DFT results

According to TASK, SnPbInI7 (Cm) has a calculated lowest direct bandgap of 2.252 eV. At the HSE06 level, 2-manganese tetraphosphide (biaxially strained by -1% in the (010) plane) shows a calculated lowest direct bandgap of 1.665 eV, an E_strained − E_unstrained of 3.682 meV/atom and a ⟨σ∥⟩ (tension positive) of -4.259 GPa. In the lab, unstrained MnP4 (monoclinic 8-layer (8L), C2/c) shows a band gap of 0.28 eV (single crystal, thermal gap, twice the resistivity activation energy, resistivity vs temperature). According to r²SCAN, Cd3HgS3Te (Pmm2) has a calculated lowest direct bandgap of 0.475 eV. According to LDA, Na2ScInI4Br2 (P-1) has a calculated lowest direct bandgap of 1.527 eV. According to PBEsol, HRhO2 (Pmn21) has a calculated lowest direct bandgap of 0.518 eV. At the HSE03+SOC level, Pb3Zn2S3Te2 (R3m) (on the lattice of Pb3Cd2S3Te2) (remark: doubtful: the cells may differ in a second way, such as a distortion that only some of them made, so their differences needn't come from the stated change) shows a calculated lowest direct bandgap of 0.377 eV. At the HSE06 level, In3GaP2As2 (Amm2) (+1.12% shear strain between [100] and [010]) shows a calculated lowest direct bandgap of 0.771 eV, an E_strained − E_unstrained of 0.244 meV/atom and a shear stress component of 0.272 GPa. According to DD-RSH-CAM, barium zirconium oxide (Imma) has a calculated lowest direct bandgap of 5.777 eV. Experimentally, BaZrO3 (cubic perovskite, Pm-3m) has a smallest direct gap of 4.89 eV (UV-visible transmittance).